Experimentally, unstrained ZnS (β, F-43m) has a static permittivity of 8.3. We ran DFT (PBEsol) on zinc-blende ZnS (F-43m) (-1.5% biaxial strain in the (110) plane) and found that its static relative permittivity is 8.8.

When YAlO3 (phase not stated) at ambient pressure is measured, the static permittivity is 16 (77 K, at 10 GHz). We ran DFT (PBE) on cubic perovskite yttrium monoaluminate (at 15 GPa) and found that its static relative permittivity is 180.4.

As measured, unstrained YNbO4 (β-fergusonite, C2/c) has a density of 5.57 g/cm³ (calculated from cell). When yttrium orthoniobate (#4) (-1% biaxial strain in the (001) plane) is calculated with DFT (r2SCAN), the unit-cell parameter a is 5.142 angstrom, the length of lattice vector b is 5.142 angstrom, the c lattice constant is 5.417 angstrom, the calculated density is 5.747 g cm⁻³, the average nearest-neighbour interatomic distance is 2.013 angstrom and the minimum distance from O to its nearest neighbors is 1.906 angstrom.

When Hg4STe3 (P-4m2) is calculated with DFT (PBE), the incompressibility is 37 GPa.

When TaTiPd2Si4 (#6) (at 2.5 GPa) is calculated with DFT (r2SCAN), the calculated energy gap is 0.00 eV.

When CdZnV2O7 (#46) is calculated with PBE+U, the unit-cell parameter a is 6.944 angstrom, the length of lattice vector b is 9.977 angstrom and the c lattice constant is 7.350 angstrom.

We ran PET-OMat-S (machine-learned potential) on CaAl2HfO6 (#44) and found that its atomic volume is 10.2 Å³/atom.

Measurements on unstrained ZnGeN2 (Pna21) find a highest zone-centre phonon of 785.9 cm⁻¹ (single crystal, polarized micro-Raman). We ran DFT (PBE) on zinc germanium dinitride (#160) (-1.6% biaxial strain in the (0001) plane) (remark: without LO-TO splitting) and found that its highest Γ-point phonon frequency is 735 1/cm.

We ran DFT (PBE) on ZrMoN2 (P-6m2) (at 10 GPa) and found that its DOS within ~0.2 eV of EF is 0.522 states/eV per atom and its average band velocity magnitude at EF is 2.707 10⁵ m/s.

As measured, SrHfO3 (cubic perovskite, Pm-3m) at ambient pressure has a band gap of 6.1 eV. When strontium hafnium oxide (#160) (at 10 GPa) is calculated with GW (G₀W₀@PBE), the calculated energy gap is 5.69 eV.

When ordered Sn0.5Ge0.5 (#51) (+2.25% shear strain between [100] and [010]) is calculated with PET-OMAD-S (machine-learned potential), the strain energy is 0.779 meV/atom and the τ is 0.377 GPa.

Experimentally, BeSe (F-43m) has a band gap of 4.2 eV. When beryllium selenide (#136) is calculated with HSE06@PBE, the calculated energy gap is 3.77 eV.

When thallium metaniobate (#57) is calculated with DFT (PBEsol) (remark: doubtful), the average electron effective mass is 1.25 m_0.

When ZrSiC2 (#186) is calculated with MACE-MPA-0 (machine-learned potential), the atomic volume is 13.3 Å³/atom.

When ZrTeO4 (#65) is calculated with DFT (PBE), the formation energy from the elements is -2.09 eV per atom.

We ran DFT (PBE) on ordered Hf0.5Zr0.5O2 (#7) and found that its directional harmonic mean hole mass ⟨1/mh*⟩⁻¹ is 1.842 m_0.

When MoVSe4 (#187) is calculated with rev-vdW-DF2, the calculated density is 6.319 g cm⁻³, the average nearest-neighbour interatomic distance is 2.516 angstrom, the unit-cell parameter a is 3.311 angstrom, the c lattice constant is 12.81 angstrom and the mean distance between the selenium site and the 3 closest atoms is 2.516 angstrom.

When HfSiC2 (Pm) is calculated with PET-OMat-S (machine-learned potential), the incompressibility is 182 GPa.

We ran CHGNet 0.3.0 (machine-learned potential) on cubic caesium lead bromide (+5.4% shear strain between [001] and [110]) (remark: without LO-TO splitting) and found that its highest Γ-point phonon frequency is 94 1/cm.

When K4CoZn3F12 (Cmmm) is calculated with PBE+U, the formation energy from the elements is -2.79 eV per atom.

When Ge2Sb2S5 (Cm) is calculated with PET-OMAD-S (machine-learned potential), the atomic volume is 22.5 Å³/atom.

When HfPtS4 (#10) is calculated with PBE+D3(BJ), the incompressibility is 42 GPa.

When GeSi3 (P-4m2) (-3% biaxial strain in the (100) plane) is calculated with DFT (PBEsol), the calculated energy gap is 0.00 eV.

When ordered Cd0.5Hg0.5S0.5Te0.5 (#123) is calculated with PET-MAD-S 1.6 (machine-learned potential) (remark: without LO-TO splitting), the highest Γ-point phonon frequency is 164 1/cm.

When ordered Cd0.4Zn0.6Se0.4Te0.6 (#160) is calculated with PET-OMAD-S (machine-learned potential), the elastic stiffness coefficient c44 is 17.05 GPa, the Voigt-Reuss-Hill Poisson ratio ν_VRH is 0.327, the polycrystalline P-wave velocity is 3.604 km s⁻¹, the isotropic aggregate VS is 1.826 km s⁻¹ and the θD from elastic constants is 200.4 K.

When Na2NiTiO4 (P2/m) is calculated with CHGNet 0.3.0 (machine-learned potential), the atomic volume is 10.8 Å³/atom.

When InSbSeTe2 (Imm2) is calculated with rev-vdW-DF2, the atomic volume is 30.2 Å³/atom.

We ran DFT (LDA) on Cd3SeTe2 (#44) (remark: doubtful: it includes the strain energy of another functional's geometry) and found that its formation energy from the elements is -0.37 eV per atom.

When Zr2CO (#74) is calculated with DFT (PBE), the DOS within ~0.4 eV of EF is 0.316 states/eV per atom and the total energy with respect to the R-3m-ordered phase is 43.47 meV/atom.

When HfNi2Si2 (#139) (-1% uniaxial strain along [001]) is calculated with RPBE, the atomic volume is 13.9 Å³/atom.

When LaHgGa (#187) is calculated with DFT (PBEsol), the atomic volume is 24.3 Å³/atom.

When ordered MgGa0.5Al1.5O4 (#8) (-2.4% uniaxial strain along [010]) is calculated with DFT (PBEsol), the strain energy is 3.135 meV/atom and the σ_uniaxial (tensile > 0) is -4.058 GPa.